Computed values

With HSE06 hybrid DFT, we obtain for SrZn2N2 [P-3m1, #164] a calculated least direct gap of 1.66 eV. Measurements on SrZn2N2 (P-3m1) find a band gap of 1.6 eV (powder).